Computed values

At the r2SCAN level, V36Au12C25 (Cm) shows a computed band gap Eg of 0.00 eV. According to HSE06, ErY2CuO6 (P1) (remark: 4f levels left out) has a computed band gap Eg of 2.23 eV. According to HSE06, MgBeAl2Si2N6 (Cm) has a computed band gap Eg of 5.95 eV. According to HSE06, Ag3PbZn4In(AsO4)6 (C2) has a computed band gap Eg of 1.28 eV. At the r2SCAN level, PtMo2N3 (P-6m2) shows a computed band gap Eg of 0.00 eV. At the r2SCAN level, LaAg35 (P-6m2) shows a computed band gap Eg of 0.00 eV. At the HSE06 level, BaSr3Ga2Nb2O12 (P4/nmm) shows a computed band gap Eg of 4.80 eV. According to HSE06, AgSCN (C2/c) has a computed band gap Eg of 3.46 eV. Experimentally, AgSCN (C2/c) has a band gap of 3.4 eV (powder, nanostructure, diffuse reflectance). According to HSE06, Ti5Fe2Ru8Sn2Si3 (R-3m) has a computed band gap Eg of 0.16 eV. At the HSE06 level, Nd2PmPa3O12 (Fddd) (remark: 4f levels left out) shows a computed band gap Eg of 4.40 eV. At the HSE06 level, PaBO4 (I4_1/a) shows a computed band gap Eg of 3.88 eV. At the HSEsol level, Ca2Sb2O7 (Fd-3m) shows a computed band gap Eg of 1.75 eV. Measurements on Ca2Sb2O7 (Imma) find a band gap of 3.6 eV (powder).